First-principles data

According to r²SCAN, Mg2SnZnO4 (Pmm2, no. 25) has a lowest optical phonon at the zone centre (negative if imaginary) of 97.97 cm⁻¹, a mean electronic relative permittivity of 5.233 and a long-wavelength refractive index (mean over directions) of 2.288.
At the PET-OMat-S (machine-learned potential) level, rhombohedral perovskite potassium metaniobate (-0.75% uniaxial strain along [1-100]) shows a volume of 13.7 Å³/atom. When unstrained KNbO3 (P4mm) is measured, the volume is 12.98 Å³/atom (diffraction).
At the SG4 level, InY4Zn2Al (R-3m, no. 166) shows a density of states within about 0.2 eV of the Fermi level of 0.655 states/eV per atom.
According to GGA-PBEsol, RbClF6 (R-3m, no. 166) (on the lattice of RbBrF6) has a mean electronic relative permittivity of 2.311, a long-wavelength refractive index (mean over directions) of 1.520 and a birefringence (extraordinary less ordinary index) of 0.032.
According to r²SCAN, MgY2ScC (P4/mmm, no. 123) has a lattice constant a of 5.041 Å, a lattice constant c of 4.533 Å, a density of 3.734 g/cm³ and a mean distance to the nearest neighbour of 2.593 Å.
According to r²SCAN, Zr2TaRu6Al3 (Cmmm, no. 65) (on the lattice of Zr2TaRu6In3) has a computed band gap of 0.00 eV.
At the OFR2 level, MgPt6Al (P4/mmm, no. 123) shows a density of states within about 0.2 eV of the Fermi level of 0.704 states/eV per atom.
At the r²SCAN level, Ca2ThTe4 (Cmmm, no. 65) (remark: doubtful) shows a mean electron mass of 0.53 m_e.